Simulation summary

We ran DFT-r2SCAN on the (110) surface of Nb3 Ti1 [Fm$\bar{3}$m, no. 225] (9.2 Å film) and found that its computed band gap E$_{g}$ is 0.00 eV.
We ran HISS on Cd6 Gd1 La1 [P$\bar{6}$m2, no. 187] and found that its computed band gap E$_{g}$ is 0.00 eV.
When the (11-20) surface of GdB2 [P6/mmm] (6.5 Å film) is calculated with DFT-HSE06, the computed band gap E$_{g}$ is 0.00 eV.
When the (100) surface of Al2 Ba1 Pt2 [P4/nmm, no. 129] (8.9 Å film) is calculated with HSE03+SOC, the computed band gap E$_{g}$ is 0.00 eV.
We ran HSEsol on the (001) surface of Ti2MoGe2Si4 [C222] (19.6 Å film) and found that its computed band gap E$_{g}$ is 0.00 eV.
We ran HSEsol on the (100) surface of Ba1 Cr1 O4 [Pnma, no. 62] (9.0 Å film) and found that its computed band gap E$_{g}$ is 4.03 eV. Measurements on bulk Ba1 Cr1 O4 (Pnma) find a band gap of 2.63 eV (powder, UV-visible diffuse reflectance).
When La2 Na1 Se4 Tl1 [P2/m, no. 10] is calculated with DFT-HSE06, the computed band gap E$_{g}$ is 2.08 eV.
We ran DFT-r2SCAN on a (100)-cut slab of Cd1 Ge1 K2 Se4 (about 8 Å thick (on the ordered crystal's own axes), with S for the outermost Se) and found that its computed band gap E$_{g}$ is 2.13 eV.